DFT results

| Compound | Symmetry | Case | experiment | Theory | Remark | Result |
|---|---|---|---|---|---|---|
| CoLaSi | #129 | using the YCoSi cell parameters | - | PBEsol+DMFT | - | largest lasting moment of a d shell in the paramagnet 0.254 μB; largest instantaneous moment of a d shell 1.391 μB; mass enhancement of the quasiparticles 1.380 |
| CuRuVZn | #216 | - | - | MACE-MPA-0 (machine-learned potential) | doubtful: the cell is unstable against strain in DFT | bulk modulus 167 GPa |
| ordered Cd0.2Hg0.6Zn0.2Se | #44 | - | - | DFT-HSE06 | - | computed smallest direct gap 0.540 eV |
| ordered CuS0.5Te0.5 | #122 | - | - | PET-MAD-S 1.6 (machine-learned potential) | - | shear modulus (Hill average) 9.27 GPa; Young's modulus (Hill average) 26.75 GPa; elastic constant C11 83.53 GPa; elastic constant C12 77.23 GPa; elastic constant C13 72.28 GPa; elastic constant C33 91.05 GPa |
| CoPt8 | #139 | +1.5% biaxial strain parallel to (001) | - | DFT-HSE06 | - | computed band gap 0.00 eV |
| BaSrMgMoO6 | F-43m | - | - | MACE-MPA-0 (machine-learned potential) | - | bulk modulus 123 GPa |
| Pt2ScZn | #123 | - | - | MS-PBEl | - | volume 15.8 Å³ per atom |
| ordered BeZnS1.5Se0.5 | #6 | - | - | DFT-r2SCAN | without LO-TO splitting | highest zone-center phonon 538 cm⁻¹ |
| Cl5Cs2Mo | #123 | - | - | HISS | not the ground state | magnetic moment 0.38 μB per atom |
| AlNi2Pt2 | #12 | - | - | DFT-HSE06 | - | bulk modulus 199 GPa |
| SZr | #63 | - | SZr (NaCl type, Fm-3m): band gap 0 eV (a metal, no gap) | DFT-r2SCAN | - | computed band gap 0.00 eV |
| ordered Au2Sb0.5P0.5Bi | #82 | - | - | r2SCAN+SOC | - | density of states within about 0.2 eV of the Fermi level 0.387 states/eV per atom |
| RuAgZn2 | P4/mmm | - | - | DFT-HSE06 | - | bulk modulus 150 GPa |
| MoPt3 | #123 | - | - | DFT-PBEsol | - | resistivity times mean free path, ρλ (in the basal plane) 5.326 10⁻¹⁶ Ω m²; resistivity times mean free path, ρλ (along c) 11.65 10⁻¹⁶ Ω m² |
| GeNZn3 | #221 | - | - | DFT-r2SCAN | - | volume 14.1 Å³ per atom |
| Ge2NiYZn | #119 | - | - | DFT-HSE06 | without LO-TO splitting | highest zone-center phonon 271 cm⁻¹ |
| O2PbZr2 | #139 | - | - | DFT-HSE06 | - | computed band gap 0.00 eV |
| CeCuSi | #194 | - | net moment 0.4 μB/atom (roughly, extrapolated to zero field, at 4.2 K, by high-field magnetisation, on a powder) | DFT-PBEsol | - | magnetic moment 0.30 μB per atom |
| MoSi8VW2 | #123 | - | - | DFT-PBEsol | - | formation energy -0.51 eV per atom |
| Ba3Cd2Sb4 | C2/m | - | - | DFT-HSE06 | - | formation energy -0.91 eV per atom |
| BiF2O2Y | #115 | - | - | DFT-PBEsol | - | median energy of the optical transitions 6.830 eV |
| Ni2Pb7Sn | #5 | - | - | PET-OMat-S (machine-learned potential) | - | highest zone-centre vibration of the computed cell 164.6 cm⁻¹ |
| Mn2PtW | #123 | [110] axis strained uniaxially by +0.8% | - | DFT-PBEsol | - | lattice constant a 3.814 Å; lattice constant c 3.568 Å; density 15.64 g/cm³; mean distance to the nearest neighbour 2.611 Å; shortest distance from Mn to its first shell of neighbours 2.611 Å; longest distance from Mn to its first shell of neighbours 2.707 Å |
| AgHfO5V | #15 | - | - | DFT-PBEsol | without LO-TO splitting | highest zone-center phonon 912 cm⁻¹ |
| SrPdCuGe2 | I-4m2 | - | - | DFT-PBEsol | - | formation energy -0.56 eV per atom |
| SiGe | Pmma | - | - | evGW0@PBEsol | - | computed smallest direct gap 1.139 eV |
| Br6Rb2Sn | #87 | - | - | B1WC | - | computed smallest direct gap 2.467 eV |
| ordered Ta0.5Nb0.5WMo4 | #2 | +1.2% biaxial strain parallel to (100) | - | DFT-r2SCAN | - | lattice constant a 5.244 Å; lattice constant b 6.426 Å; lattice constant c 7.014 Å; density 12.01 g/cm³; mean distance to the nearest neighbour 2.729 Å; shortest distance from Ta to its first shell of neighbours 2.754 Å |
| Cd3Se7Zn4 | #160 | (0001) in-plane biaxial strain of +2%, no out-of-plane cell relaxation | - | r2SCAN+D4 | - | energy relative to the unstrained cell 7.988 meV/atom; mean in-plane stress, positive in tension 2.453 GPa |
| CaGa2Ni2Sc | #164 | - | - | DFT-r2SCAN | without LO-TO splitting | highest zone-center phonon 249 cm⁻¹ |
| FrScSe2 | R-3m | on the lattice of FrLuSe2 | - | r2SCAN+D3(BJ)-ATM | - | lowest optical phonon at the zone centre (negative if imaginary) 47.07 cm⁻¹; mean electronic relative permittivity 5.937; long-wavelength refractive index (mean over directions) 2.437; birefringence (extraordinary less ordinary index) -0.237 |
| Al2C4Ti3V3 | #164 | - | - | DFT-r2SCAN | - | formation energy -0.78 eV per atom |